{"compound": "Heusler LiPd2Ge", "space_group": "Fm-3m, no. 225", "method": "optB86b-vdW", "cell length a [angstrom]": 6.033, "observed": "a = 6.008 Å (Heusler L21, 300 K, powder XRD)"}
{"compound": "hexagonal La2O3", "space_group": "P-3m1", "method": "DFT (LDA)", "cell length a [angstrom]": 3.883, "lattice parameter c [angstrom]": 5.950, "observed": "a = 3.93, c = 6.12 Å (hexagonal La2O3 type, X-ray diffraction)"}
{"compound": "BaSn2S5", "space_group": "Pccn, no. 56", "method": "hybrid DFT (HSE06)", "cell length a [angstrom]": 6.693, "length of lattice vector b [angstrom]": 10.688, "lattice parameter c [angstrom]": 11.669, "observed": "a = 6.674, b = 10.607, c = 11.394 Å (293 K, diffraction, on the paper's own axes)"}
{"compound": "VMoO5", "space_group": "P4/n, no. 85", "method": "revTPSS", "cell length a [angstrom]": 6.630, "lattice parameter c [angstrom]": 4.450, "observed": "a = 6.608, c = 4.265 Å"}